Calculated properties

Calculations on the (11-20) surface of TaSi3C4 (P3m1) (7.8 Å film) with DFT-PBEsol yield a work function of 4.30 eV.
With DFT-PBE, we obtain for SnGeSb2Te5(010) surface (Cm) (thickness t = 12.2 Å) an electron affinity of 3.96 eV.
With AM05, we obtain for a neutral N vacancy (next to 1 Al and 3 Ga) in ordered Ga0.5Al0.5N (P3m1) (36-atom supercell, elemental reference states) (remark: doubtful: it includes the strain energy of another functional's geometry) a defect formation energy of 4.48 eV.
With DFT (LDA), we obtain for a freestanding sheet of PdPtSTe (R3m) (1L) (remark: doubtful: it includes the strain energy of another functional's geometry) an energy of formation of -0.18 eV/atom.
Calculations on a neutral Hf vacancy in ordered Zr0.5Hf0.5N (P4/mmm) (32-atom supercell, elemental reference states) with PET-OMat-S (machine-learned potential) yield a defect formation energy of 2.39 eV.
Calculations on ReCoSi2(001) surface (P21) (thickness t = 14.0 Å) with DFT (LDA) yield a work function of 4.51 eV.
With PBE+D3(BJ), we obtain for NbMo2WS3Se5 (Pm) an energy of mixing from NbW3S3Se5 and NbMo3S3Se5 in the Pm structure of -3.913 meV/atom.
Calculations on Hg substituting for In in Sc3InN4 (I4/mmm) (1 in 4) with DFT-PBE (remark: doubtful) yield a net spin moment of the cell of 0.202 μB and a largest spin moment on one atom of 0.033 μB.
With rev-vdW-DF2, we obtain for α-molybdic oxide (Pnma) a computed smallest direct gap of 2.632 eV. Experimentally, MoO3 (orthorhombic alpha-MoO3, Pnma) has a smallest direct gap of 3.2 eV (nanostructure, diffuse reflectance spectroscopy).
With rev-vdW-DF2, we obtain for SnPtS2Se2 (P2/m) a mean spacing of the layers of 5.495 Å.
With r²SCAN+rVV10, we obtain for a freestanding sheet of W2MoS4Se2 (Cm) (thickness of 2 layers) (remark: doubtful) an electron affinity of 4.57 eV.
With DFT-PBE, we obtain for MgCdZnO3(11-20) surface (P3m1) (thickness t = 4.7 Å) an electron affinity of 4.24 eV.
With r²SCAN+rVV10, we obtain for Ag2Ni3Sn2 (Cm) a computed band gap of 0.00 eV.
Calculations on ordered Si0.5Sn0.5(100) surface (Imm2) (H-terminated 6.3 Å slab) with DFT (LDA) yield a computed smallest direct gap of 1.416 eV.
Calculations on Ni3Sn4 (C2/m) with DFT-PBE yield a volume of 18.2 Å³/atom. Experimentally, it has a volume of 17.86 Å³/atom (diffraction).
Calculations on a F substitutional on O (site 2 of 2) in Na2LiRh3O6 (C2/m) (1 of 18 replaced) with DFT-PBE yield a lattice constant a of 5.441 Å, a lattice constant b of 9.378 Å, a lattice constant c of 5.430 Å, a mean distance from the doped site to its 6 nearest neighbours of 2.313 Å and a change in volume per atom of 1.469 %.